Comparing methods with experiment: volume

MgCoCl4·8H2O (P-1)
- calculated, r2SCAN+U+rVV10: 10.2 Å³/atom
- measured: 10.84 Å³/atom (diffraction)

Pb2(SO4)F2 (C2/c)
- calculated, HSE06: 14.8 Å³/atom
- calculated, PBEsol: 14.37 Å³/atom
- calculated, r2SCAN: 14.5 Å³/atom
- measured: 14.53 Å³/atom (diffraction)

Ta2OTe4Br10 (P-1)
- calculated, r2SCAN+D4: 31.96 Å³/atom
- calculated, r2SCAN+rVV10: 31.07 Å³/atom
- measured: 31.20 Å³/atom (diffraction)

delta-Bi2O3 (Pn-3m)
- calculated, PET-OMat-S (machine-learned potential): 17.44 Å³/atom
- calculated, PBEsol: 17.25 Å³/atom
- calculated, LDA: 16.4 Å³/atom
- measured: 16.19 Å³/atom (diffraction)